| compound | symmetry | case | functional | remark | result | experiment |
|---|---|---|---|---|---|---|
| SbBr3 | C2/m, monoclinic | -0.8% uniaxial strain along [100] | HSE06@PBE | - | theoretical smallest valence-to-conduction band gap at the same k-point 2.856 eV | - |
| cubic ZrO2 | Fm-3m, cubic | at 6 GPa | r2SCAN meta-GGA | - | volume per atom 10.7 A^3/atom | ZrO2 (Fm-3m) at ambient pressure: volume 10.99 Å³/atom (diffraction) |
| indium gallium phosphide (InGaP2) | R3m, rhombohedral | +1% biaxial strain in the (0001) plane | GGA-PBE | - | strain component in the direction normal to (0001) -0.470 % | - |
| Pb2ZnN2 | I4/mmm | - | TPSS | - | theoretical E_gap 0.00 eV | - |
| Ru2Co2Ni | R3m | on the lattice of Fe2Co2Ni | GGA-PBEsol | - | magnetic moment per atom 0.61 μB/atom | - |
| strontium lead hafnium oxide (SrPbHf2O6) | Fm-3m, cubic | - | SCAN | doubtful | harmonic average of the effective mass of holes over crystal directions 1.485 m_0 | - |
| barium niobium zirconium oxide (Ba2NbZrO6) | P4/mmm, tetragonal | -4.5% biaxial strain in the (100) plane | SCAN | - | electronic DOS g(EF) 0.183 states/eV per atom | - |
| Hf2Ti3N5 | C2/m | - | GGA-PBEsol | - | volume per atom 10.2 A^3/atom | - |
| HfGeSi2O8 | P2/m, monoclinic | - | GGA-PBE | - | volume per atom 9.6 A^3/atom | - |
| GeSb2Te4 | - | sheet, +1% uniaxial strain along a shortest lattice vector | PBEsol+SOC | - | ionization potential (IP) 4.96 eV | - |
| β-BeO | - | - | r2SCAN meta-GGA | - | ε(0) 6.8 | BeO (P63mc): static permittivity 6.6 (microwave) |
| Pt3IrGeSi3 | Pm, monoclinic | - | GGA-PBE | - | density of electronic states g(E) within roughly 0.2 eV on either side of the Fermi level 0.260 states/eV per atom | - |
| tetragonal PbTiO3 | P4mm | at 16 GPa | GGA-PBE | - | unit cell dimension a 3.859 Å; lattice parameter c 3.898 Å; mass density 8.671 g/cm³; average nearest-neighbor distance 2.033 Å; shortest Ti nearest-neighbour distance 1.843 Å; longest Ti bond length in the first coordination shell 1.843 Å | PbTiO3 (P4mm) at ambient pressure: density 7.9 g/cm³ (single crystal); PbTiO3 (tetragonal perovskite, P4mm) at ambient pressure: a = 3.904, c = 4.152 Å (300 K) |
| zirconium niobium oxide (ZrNbO4) | C2/m, monoclinic | - | MACE-MPA-0 (machine-learned potential) | without LO-TO splitting | highest Γ-point phonon frequency 598 1/cm | - |
| tantalum niobium oxide (TaNbO5) | C2/m, monoclinic | -1.2% uniaxial strain along [010] | GGA-PBEsol | - | conduction-band effective mass 0.71 m_0 | - |
| CuAu-type InGaAs2 | - | - | PET-MAD-S 1.6 (machine-learned potential) | without LO-TO splitting | highest Γ-point phonon frequency 239 1/cm | - |